DFT results

1. α-V2Zn2O7 [C2/c]: HSE06 calculated direct gap Eg^dir 4.15 eV, calculated band-gap energy (incl. SOC) 4.04 eV
2. Sb(CH3)(N3)2 [P-1]: r2SCAN+rVV10 calculated direct gap Eg^dir 3.16 eV, calculated band-gap energy (incl. SOC) 2.93 eV
3. SnO [P212121]: r2SCAN calculated direct gap Eg^dir 0.93 eV, calculated band-gap energy (incl. SOC) 0.92 eV [lab value: SnO (P4/nmm): smallest direct gap 2.27 eV, band gap 0.7 eV]
4. V2Eu2SrO8 [R-3m]: HSE06 calculated direct gap Eg^dir 1.73 eV
5. Na2SH2Se [Pmc21]: r2SCAN calculated direct gap Eg^dir 3.44 eV
6. NH7ZnP2O8 [P21/c]: HSE06 calculated direct gap Eg^dir 6.73 eV, calculated band-gap energy (incl. SOC) 6.70 eV
7. UBa2Li3S6 [C2/m]: r2SCAN+rVV10 calculated direct gap Eg^dir 1.53 eV, calculated band-gap energy (incl. SOC) 1.28 eV
8. Bi2CuTaO6 [P21/c]: HSE06 calculated direct gap Eg^dir 2.93 eV, calculated band-gap energy (incl. SOC) 2.31 eV, calculated smallest direct gap including spin–orbit coupling (SOC) 2.31 eV
9. Pu3CeBa4O12 [Cm]: r2SCAN+U calculated direct gap Eg^dir 1.43 eV, calculated band-gap energy (incl. SOC) 1.17 eV
10. FrAsCl6 [C2/c]: HSE06 calculated direct gap Eg^dir 2.53 eV, calculated band-gap energy (incl. SOC) 2.52 eV, calculated smallest direct gap including spin–orbit coupling (SOC) 2.52 eV
11. K2HgCl4·H2O [Pbam]: r2SCAN calculated direct gap Eg^dir 3.12 eV, calculated band-gap energy (incl. SOC) 3.10 eV
12. TaLi3O4 [Pmn21]: r2SCAN calculated direct gap Eg^dir 6.25 eV, calculated band-gap energy (incl. SOC) 6.02 eV [lab value: TaLi3O4 (alloy, Fm-3m): smallest direct gap 4.95 eV (diffuse reflectance), band gap 4.65 eV]
13. ZnSrAsI [R-3m]: HSE06 calculated direct gap Eg^dir 1.22 eV, calculated band-gap energy (incl. SOC) 1.10 eV, calculated smallest direct gap including spin–orbit coupling (SOC) 1.10 eV
14. PtPdF6 [R-3]: HSE06 calculated direct gap Eg^dir 3.53 eV
15. GaMgBr3 [Pnma]: r2SCAN+rVV10 calculated direct gap Eg^dir 3.42 eV
16. CeKTeBr2 [Cmcm]: HSE06 calculated direct gap Eg^dir 1.78 eV